First-principles data

LuTaO4 (space group Cmc21) (+3% uniaxial strain along [001]) was studied in PET-MAD-S 1.6+D3(BJ) (machine-learned potential), where its mean atomic volume equals 13 Å³ per atom. In the lab, unstrained LuTaO4 (P2/c) shows a volume of 11.92 Å³/atom (diffraction). CsPbBr$_{3}$ (cesium lead bromide) (space group Cmcm, #63) was studied in N12, where its mean atomic volume equals 39 Å³ per atom. When CsPbBr3 (Pnma) is measured, the volume is 39.66 Å³/atom (293 K, diffraction).